crystal	symmetry	system	functional	remark	result	measured
KCuC2	P4/mmm	-	SCAN	-	calculated energy band gap 1.84 eV	-
In4AuAs5	Imm2	-	rev-vdW-DF2	-	electronic density of states near the Fermi level (within about 0.4 eV) 0.416 states/eV per atom	-
Ti2Rh2BiAs	P-4m2	-	HSEsol	without LO-TO splitting	highest optical phonon frequency at Γ 301 cm⁻¹	-
SrCd4	I4/mmm	on the lattice of SrIn4	DFT-r2SCAN	-	electronic density of states near the Fermi level (within about 0.2 eV) 0.569 states/eV per atom	-
YTiNO2	I212121	-	TM	-	cell volume per atom 11.5 Å³ per atom	-
BaCaZnSb2	Cmc21	-	PET-OMat-S (machine-learned potential)	-	G_H 21.01 GPa; Young's modulus (Voigt–Reuss–Hill average) 52.20 GPa; Hill-averaged Poisson ratio 0.242; polycrystalline longitudinal elastic wave velocity v_l 3.506 km s⁻¹; polycrystalline transverse sound velocity 2.046 km s⁻¹; Debye temperature from elastic constants 212.4 K	-
BaIn2	Imma	-1.5% biaxial strain in the (001) plane	DFT-PBEsol	-	electronic density of states near the Fermi level (within about 0.2 eV) 0.267 states/eV per atom; strain energy 2.844 meV atom⁻¹; average in-plane stress (tensile positive) -0.995 GPa	-
Na2LaInTe4	P2/m	-	DFT-HSE06	-	calculated lowest direct bandgap 0.596 eV	-
CaCdSi	Cmcm	-	optB88-vdW	-	electronic density of states near the Fermi level (within about 0.4 eV) 0.219 states/eV per atom	-
YRhSi	P4/nmm	-	SevenNet-0 (machine-learned potential)	-	G_H 37.81 GPa; Young's modulus (Voigt–Reuss–Hill average) 100.3 GPa; elastic stiffness coefficient c11 160.3 GPa; elastic stiffness coefficient c12 93.53 GPa; elastic stiffness coefficient c13 68.93 GPa; elastic stiffness coefficient c33 112.4 GPa	-
Fe7Pd	Im-3m	-	DFT-PBEsol	without LO-TO splitting	highest optical phonon frequency at Γ 322 cm⁻¹	-
Ta3Si	Pm-3m	-	PET-OMat-S (machine-learned potential)	-	E_f -0.15 eV per atom	Ta3Si (P42/n): formation enthalpy = -37 kcal/mol (298 K)
Rb2BaSrSb2	P-4m2	-	SCAN+rVV10	-	cell volume per atom 46.7 Å³ per atom	-
MnPd2In	Fm-3m	-	DFT-r2SCAN	-	mass per unit volume 9.807 g cm⁻³; average nearest-neighbor distance 2.761 Å; unit-cell edge length a 6.375 Å; mean distance between the manganese site and the 8 closest atoms 2.761 Å	a = 6.373 Å (polycrystal, X-ray diffraction)
B3N2P	I-4m2	at 3 GPa	vdW-DF3-opt1	-	calculated energy band gap 1.31 eV	-
Ir4Ni2AlIn5	I4/mmm	-	DFT-PBEsol	-	lowest q = 0 optical phonon frequency ν_opt (minus sign if imaginary) 66.73 cm⁻¹	-